First-principles data

r2SCAN+U+rVV10, without spin-orbit coupling, over all directions predicts that perovskite MnGdO3 has an electron effective mass of 1.43 m_e.
r2SCAN+rVV10 predicts that Cr3GaMg2S8 [R-3m] has a shear modulus of elasticity of 36 GPa and a Young modulus of 94 GPa.
r²SCAN gives Sn7Be8VAs16 [I-4] a mass density of 5.09 g/cc, an energy relative to the most stable decomposition products of 50 meV atom⁻¹ and a cohesive energy of 3.47 eV per atom.
r2SCAN+rVV10 predicts that Mn2Ba3O8 [R-3m] has a net spin moment of 0.0 μB/atom.
r²SCAN gives Al12Fe7 [P-1] a ΔE for the lowest-energy site swap of two unlike atoms of 0.31 eV.
As measured, P2S3 (phase not stated) has a formation enthalpy of -19.2 kcal/mol, or -0.167 eV/atom (298 K). r2SCAN+rVV10 gives P2S3 [P21/c] an enthalpy of formation of -0.2 eV per atom.
r²SCAN gives Zr2CAs [P63/mmc] an enthalpy of formation of -1.1 eV per atom.
r2SCANh predicts that Ti3Zr4Pb9O24 [I4mm] (spin-paired calculation) has a computed VBM–CBM gap of 3.4 eV.
r²SCAN gives Pa2CeO7(01-12) surface [R-3m] an IP of 6.8 eV.
GGA-PBEsol predicts that orthorhombic SnSrO3 [Pnma] has a net spin moment of 0.0 μB/atom.
HSEsol predicts that CrAl24Y7O48 [C2] (remark: the magnetic order is undecided) has a net spin moment of 0.0 μB/atom.
In experiments on PbPo (Fm-3m), the volume is 35.77 Å³/atom (diffraction). optB86b-vdW gives rock-salt PbPo an atomic volume of 36 Å³ per atom.
RPBE predicts that the (100) surface of PdSbTe [P213] has a CO adsorption energy using the revised PBE functional of Hammer, Hansen and Nørskov of -0.19 eV, a COOH adsorption energy using the revised PBE functional of Hammer, Hansen and Nørskov of 0.24 eV and a difference in adsorption energies ΔΔE_ads(CO − COOH) at the RPBE level of -0.43 eV.
r2SCAN+U gives Mo4O4(PO4)5 [Cc] (remark: the magnetic order is undecided) a net spin moment of 0.0 μB/atom.
r²SCAN predicts that Cs2TiTe3O12 [R-3m] has a computed VBM–CBM gap of 2.3 eV.
r²SCAN predicts that Co15Mn2Ce2 [R-3m] has an atomic volume of 13 Å³ per atom.
HSEsol predicts that MgCd2Se2S [Cmc21] has a computed VBM–CBM gap of 2.4 eV.
r2SCAN+U+rVV10 predicts that Sn5Ti5O14 [P1] has a mass density of 5.37 g/cc and an energy relative to the most stable decomposition products of 208 meV atom⁻¹.
In the lab, CdLu2S4 (Fd-3m) shows a density of 5.91 g/cm³ (spinel, calculated from lattice parameters). r²SCAN predicts that CdLu2S4 [Fd-3m] has a mass density of 5.78 g/cc, an energy relative to the most stable decomposition products of -23 meV atom⁻¹ and a cohesive energy of 4.97 eV per atom.
HSE06 predicts that CuAg2SbSe4 [I-42m] has a computed VBM–CBM gap of 0.0 eV.
HSE06 predicts that LiBiO2 [P4/nmm] has a computed smallest valence-to-conduction band separation at the same k-point of 1.42 eV and a computed SOC-corrected band gap of 1.13 eV.
r2SCAN+rVV10 predicts that Zn2SeS [P-4m2] has a mass density of 4.82 g/cc, an energy relative to the most stable decomposition products of 10 meV atom⁻¹ and a cohesive energy of 3.18 eV per atom.
r²SCAN predicts that OsMo2Ti8 [C2/m] has an atomic volume of 16 Å³ per atom.
r2SCAN+rVV10 predicts that Bi2Pb3Te6 [R-3m] has a shear modulus of elasticity of 22 GPa and a Young modulus of 54 GPa.
r²SCAN gives Ni4La3Si4 [Immm] a mass density of 6.24 g/cc, an energy relative to the most stable decomposition products of 12 meV atom⁻¹, a cohesive energy of 5.22 eV per atom and a total DOS at the Fermi energy of 0.79 per eV per atom.
r²SCAN predicts that NiIr3Si2 [P-4m2] has a mass density of 13.51 g/cc, an energy relative to the most stable decomposition products of 34 meV atom⁻¹, a cohesive energy of 6.41 eV per atom and a total DOS at the Fermi energy of 0.54 per eV per atom.
r²SCAN predicts that interstitial Cu in TaNbC [P3m1] has a binding energy for single-Cu insertion of -3.60 eV, a ΔV on adding one Cu atom of 15.0 Å3 and a M_tot(host cell + one Cu atom) − M_tot(host cell) of 0.00 μ_B.
r²SCAN gives RuMgO4 [I41md] (remark: the magnetic order is undecided) a largest local moment of 0.90 μ_B, a μ_0M_s of 0.36 T, a magnitude of the spin polarization at the Fermi level of 100 % and an energy of the lowest non-ferromagnetic order relative to the ferromagnetic state of 1 meV per magnetic atom.
r²SCAN predicts that HfCa6S8 [Fm-3m] has a mass density of 3.12 g/cc, an energy relative to the most stable decomposition products of -8 meV atom⁻¹ and a cohesive energy of 5.17 eV per atom.
r²SCAN predicts that rock-salt ScN [Fm-3m] (anion: N) has a hydrolysis reaction energy ΔE for NH3 generation of -1.51 eV per H₂O.
band alignment (HSE06, as a correction to r2SCAN) gives the (0001) surface of LaHfSbO6 [P312] (remark: about 1.8 eV more on a face of like energy) a HSE06 limiting barrier height for carriers from cubic SiC at the most stable facet of -0.41 eV.
r²SCAN predicts that ThFe2Si2 [I4/mmm] has a net spin moment of 0.0 μB/atom.